DFT results

With r2SCAN meta-GGA, we obtain for Pt6B (Fddd) a volume of 14.4 Å³/atom.
With r2SCAN meta-GGA, we obtain for intermetallic Hf₂PdPtSn₂ (Pm, No. 6) a volume of 21.2 Å³/atom.
Calculations on the potassium silver plutonium sulfide KAgPu₂S₄ (Cmcm, No. 63) with r2SCAN meta-GGA yield a volume of 25.2 Å³/atom.
With r2SCAN meta-GGA, we obtain for IrAu2Sn4 (C2/m) a volume of 22.7 Å³/atom.
With r2SCAN meta-GGA, we obtain for intermetallic Y₂ScZn₂ (P4/mbm, No. 127) a volume of 23.8 Å³/atom.
With r2SCAN meta-GGA, we obtain for intermetallic BaRh₂In (P6₃/mmc, No. 194) a volume of 25.9 Å³/atom.
Calculations on the bismuth niobium fluoride BiNbF₁₀ (P1̄, No. 2) with r2SCAN+rVV10 yield a volume of 14.7 Å³/atom.
Calculations on intermetallic Ca₂Ir₃AgSn₄ (P4̄m2, No. 115) with r2SCAN meta-GGA yield a volume of 22.1 Å³/atom.
Calculations on Pd2PtAg2Au2 (C2/m) with r2SCAN meta-GGA yield a volume of 16.3 Å³/atom.
Calculations on Sr₂SeBr₂ (R3̄m, No. 166) with r2SCAN+rVV10 yield a volume of 33.9 Å³/atom.
Calculations on the barium copper nickel fluoride BaCuNiF₇ (C2, No. 5) with r2SCAN+U yield a volume of 12.7 Å³/atom.
With r2SCAN meta-GGA, we obtain for intermetallic Sr₂Mg₃Au₆ (R3̄c, No. 167) a volume of 22.1 Å³/atom.
With r2SCAN+rVV10, we obtain for C5H10ClNO (P212121) a volume of 9.1 Å³/atom. In experiments on C5H10ClNO (P212121), the volume is 9.62 Å³/atom (200 K, diffraction).
Calculations on intermetallic Ag₄AuZn (Amm2, No. 38) with r2SCAN meta-GGA yield a volume of 16.8 Å³/atom.
With r2SCAN meta-GGA, we obtain for intermetallic Hf₂RhGa₃ (P6₃/mmc, No. 194) a volume of 16.8 Å³/atom.
With r2SCAN meta-GGA, we obtain for Ho3Os4Ge13 (Pm-3n) a volume of 18.2 Å³/atom.
Calculations on the yttrium cobalt palladium germanide YCoPdGe₂ (I4̄m2, No. 119) with r2SCAN meta-GGA yield a volume of 17.2 Å³/atom.
Calculations on the lead chromium tin chloride PbCrSn₂Cl₈ (P1̄, No. 2) with r2SCAN+U+rVV10 yield a volume of 28.0 Å³/atom.
With r2SCAN+rVV10, we obtain for the sodium neodymium holmium telluride Na₄NdHo₃Te₈ (R3̄m, No. 166) a volume of 31.2 Å³/atom.
Calculations on intermetallic Sr₂AgSn₃ (Cm, No. 8) with r2SCAN meta-GGA yield a volume of 29.0 Å³/atom.
Calculations on Ca2Cu7Al3 (P2/m) with r2SCAN meta-GGA yield a volume of 15.7 Å³/atom.
Calculations on the gold gallium antimonide Au₈GaSb₂ (C2/m, No. 12) with r2SCAN meta-GGA yield a volume of 20.7 Å³/atom.
Calculations on Zr2Pt2Cu2InAl (P-4m2) with r2SCAN meta-GGA yield a volume of 16.6 Å³/atom.
With r2SCAN+rVV10, we obtain for the rubidium thallium ruthenium bromide RbTlRuBr₆ (P312, No. 149) a volume of 34.5 Å³/atom.